white tin (Sn) by PBE+D3(BJ) → mean atomic volume 27.2 Å^3/atom; vs expt.: volume 27.06 Å³/atom (298 K, diffraction)
anti-CdCl2-type Cs2O, P = 1.5 GPa by PET-OMAD-S (machine-learned potential) → mean atomic volume 29.1 Å^3/atom; vs expt.: Cs2O (R-3m) at ambient pressure: volume 33.10 Å³/atom (diffraction)
gamma TiAl, +1% uniaxial deformation along [110] by r2SCAN meta-GGA → computed band gap E_g 0.00 eV; vs expt.: unstrained TiAl (phase not stated): band gap 0 eV (metallic, no gap)
LiIrIn2 in Fm-3m, cubic by DFT-LDA → mean atomic volume 16.1 Å^3/atom; vs expt.: volume 16.88 Å³/atom (diffraction)
In4As3Sb in P3m1, trigonal by PET-OMAD-S (machine-learned potential) (remark: without LO-TO splitting) → highest optical phonon frequency at Γ 210 cm⁻¹
V3Rh in Pm-3n, cubic by DFT-LDA (remark: without LO-TO splitting) → highest optical phonon frequency at Γ 320 cm⁻¹
antifluorite Li2Te, P = 3 GPa by DFT (PBEsol) → Hill-averaged shear modulus G_H 20.65 GPa, E_Hill 52.57 GPa, elastic constant C11 60.06 GPa, elastic constant C12 27.79 GPa, elastic constant C44 24.36 GPa
NbMoRuC in P-6m2, hexagonal by DFT (PBEsol) → mean atomic volume 13.1 Å^3/atom
NaCl-type CaSe, P = 6 GPa by r2SCAN meta-GGA → mean atomic volume 23.8 Å^3/atom
MoTaCN in P3m1, trigonal by DFT (PBEsol) → electronic DOS in a window of about ±0.2 eV centered on the Fermi energy 0.400 states/eV per atom, average band velocity magnitude at E_F 3.305 10⁵ m/s, direction-averaged Drude plasma frequency 3.752 eV, ab-plane unscreened plasma frequency 3.801 eV, c-axis Drude plasma frequency 3.651 eV, ρ_0λ averaged over transport directions 13.87 10⁻¹⁶ Ω m²
hexagonal WC in P-6m2, hexagonal, P = 7.5 GPa by DFT (PBEsol) → mean atomic volume 10.1 Å^3/atom; vs expt.: WC (P-6m2) at ambient pressure: volume 10.38 Å³/atom (300 K, diffraction)
cubic GaSb, P = 3 GPa by DFT (PBEsol) → elastic constant C44 42.69 GPa, Voigt-Reuss-Hill Poisson ratio ν_VRH 0.287, longitudinal sound speed in the polycrystalline material 4.344 km/s, S-wave velocity of the polycrystalline material 2.373 km/s, Debye characteristic temperature from elastic data 262.2 K; vs expt.: GaSb (F-43m) at ambient pressure: longitudinal speed of sound 4.3 km/s, transverse speed of sound 2.52 km/s, Debye temperature 266 K (referred to 0 K); GaSb (sphalerite, F-43m) at ambient pressure: Poisson's ratio 0.3; GaSb (zincblende, F-43m) at ambient pressure: C44 43.3 GPa (single crystal)
RbLaS2 in R-3m by GW (G0W0 from PBEsol) → computed minimum vertical band gap 4.003 eV
RhO2 in P4_2/mnm, tetragonal, P = 6 GPa by DFT (PBEsol) → room-temperature resistivity 9.6 μΩ-cm; vs expt.: RhO2 (P42/mnm): resistivity 80 μΩ cm (film, 295 K)
chalcopyrite CuTlTe2 by r2SCAN meta-GGA → heat of formation -0.18 eV per atom; vs expt.: CuTlTe2 (phase not stated): formation enthalpy -72.6 kJ/mol (298 K, EMF)
hexagonal H2CdO2, (0001) in-plane biaxial strain of -1.6% by PBE+D3(BJ) (remark: doubtful) → shortest H nearest-neighbour distance 0.983 Å, longest H–X distance (X = first-shell neighbor) 0.983 Å
TiMoGe in P3m1, trigonal by r2SCAN meta-GGA → heat of formation 0.00 eV per atom
B2 ScRu by DFT (PBEsol) (remark: without LO-TO splitting) → highest optical phonon frequency at Γ 220 cm⁻¹
MoP in P-6m2, hexagonal, P = 6 GPa by DFT (PBEsol) → bulk resistivity × MFP, basal plane 12.27 10⁻¹⁶ Ω m², ρλ along the c-axis 8.855 10⁻¹⁶ Ω m²
ZrTa2C3 in P-3m1 by DFT (PBEsol) → ρ_ab (phonon-limited, 300 K) 17.62 μΩ-cm, phonon resistivity ρ_ph parallel to c at room temperature 16.28 μΩ-cm, λ 0.581, electron mean free path λ (300 K) 6.071 nm
CaGa in Cmcm, orthorhombic by PET-OMAD-S (machine-learned potential) → Hill-averaged shear modulus G_H 25.28 GPa, E_Hill 61.67 GPa, Voigt-Reuss-Hill Poisson ratio ν_VRH 0.220, longitudinal sound speed in the polycrystalline material 4.394 km/s, S-wave velocity of the polycrystalline material 2.634 km/s, Debye characteristic temperature from elastic data 296.6 K
TiWMoNi in F-43m by DFT (PBEsol) (remark: without LO-TO splitting) → highest optical phonon frequency at Γ 255 cm⁻¹
CaPb2Bi2 in P-3m1, trigonal by DFT (PBEsol) (remark: without LO-TO splitting) → highest optical phonon frequency at Γ 118 cm⁻¹
B1 NaCl, (001) in-plane biaxial strain of -1.5% by optB88-vdW → wavenumber of the lowest-lying optical phonon at the Brillouin zone centre (negative if imaginary) 165.6 cm⁻¹
Na7LiS4 in P-43m, cubic by DFT (PBEsol) → mean atomic volume 22.0 Å^3/atom
OsSe2 in P4_2/mnm, tetragonal by r2SCAN meta-GGA → mean atomic volume 20.4 Å^3/atom; vs expt.: OsSe2 (Pa-3): volume 17.52 Å³/atom (diffraction)
hexagonal close-packed Re by r2SCAN meta-GGA → ρλ along the c-axis 4.577 10⁻¹⁶ Ω m²
Y3AgIr2 in P-3m1 by DFT (PBEsol) → bulk modulus K 120 GPa
fergusonite LaNbO4 in C2/c by r2SCAN meta-GGA → lattice parameter a 7.373 Å, b 11.54 Å, lattice constant c 5.225 Å, volumetric mass density 5.877 g/cm3, mean nearest-neighbor separation 1.974 Å, angle β between the conventional lattice vectors a and c 131.2 degrees; vs expt.: a = 5.558, b = 11.529, c = 5.201 Å (monoclinic fergusonite, 300 K, I2/a setting, powder XRD, on the paper's own axes), density 5.906 g/cm³ (monoclinic, powder, X-ray density, XRD unit cell)
2H graphite (C) by rev-vdW-DF2 → lattice parameter a 2.465 Å, lattice constant c 6.574 Å, volumetric mass density 2.306 g/cm3, mean nearest-neighbor separation 1.423 Å, shortest C nearest-neighbour distance 1.423 Å, longest C–X distance (X = first-shell neighbor) 1.423 Å; vs expt.: a = 2.461, c = 6.708 Å (graphite, 288 K, natural specimen, X-ray diffraction), density 3.51 g/cm³ (lonsdaleite)
AlCu2 in I4/mmm, tetragonal by DFT-LDA → electronic DOS in a window of about ±0.2 eV centered on the Fermi energy 0.234 states/eV per atom, average band velocity magnitude at E_F 10.44 10⁵ m/s
Li2AlGaTe4 in I-4, tetragonal by DFT (PBEsol) → hole effective mass (harmonic mean over directions) 0.378 mₑ, Hill-averaged shear modulus G_H 12.33 GPa, E_Hill 32.50 GPa, highest phonon frequency at q = 0 for the cell used in the calculation 323.7 cm⁻¹, ΔH_mix relative to LiGaTe2 (I-42d) and LiAlTe2 (I-42d) 0.738 meV atom⁻¹, Voigt-Reuss-Hill Poisson ratio ν_VRH 0.318